| crystal | space group | system | measured | method | volume [Å³/atom] |
|---|---|---|---|---|---|
| CdZn4Se4Te | R3m | at 0.5 GPa | - | r2SCAN meta-GGA | 24.8 |
| Na2SnZrSe4 | P2/m | - | - | HSE06 hybrid DFT | 25.0 |
| RhCoP | P4/nmm | - | - | r2SCAN+rVV10 | 11.7 |
| rhombohedral Ga3Al2As5 | No. 160 | - | - | GGA-PBEsol | 22.7 |
| triclinic Cu2TeI2Br4 | No. 2 | - | - | r2SCAN+D3(BJ) | 30.7 |
| Ca3YAl8 | P3m1 | - | - | PET-OMat-S (machine-learned potential) | 21.2 |
| tetragonal Hf2Ga | No. 140 | - | volume 19.74 Å³/atom (diffraction) | r2SCAN meta-GGA | 19.6 |
| rhombohedral Pb3ZnSTe3 | No. 160 | - | - | HSE06 hybrid DFT | 36.9 |
| δ′-Ti2N | - | biaxially strained by -2% in the (100) plane | unstrained Ti2N (I41/amd): volume 12.58 Å³/atom (diffraction) | GGA-PBEsol | 12.0 |
| cubic MnZrF6 | - | biaxially strained by +1% in the (001) plane | - | PET-OMat-S (machine-learned potential) | 18.3 |
| MgPt2Ni | Cmmm | - | - | GGA-PBEsol | 13.8 |
| monoclinic VNi | No. 11 | ε_[010] = +0.8%, uniaxial | - | OFR2 | 11.6 |
| defect chalcopyrite HgIn2Se4 | - | - | volume 28.00 Å³/atom (diffraction) | GGA-PBEsol | 28.3 |
| chalcostibite CuSbS2 | - | ε_[001] = +1%, uniaxial | unstrained CuSbS2 (Pnma): volume 20.69 Å³/atom (diffraction) | GGA-PBEsol | 20.1 |
| FeIr3 | P4/mmm | +1.5% biaxial strain in the (001) plane | - | r2SCAN meta-GGA | 14.0 |
| rhombohedral La3Zn3SiGe2 | No. 155 | - | - | r2SCAN+SOC | 23.0 |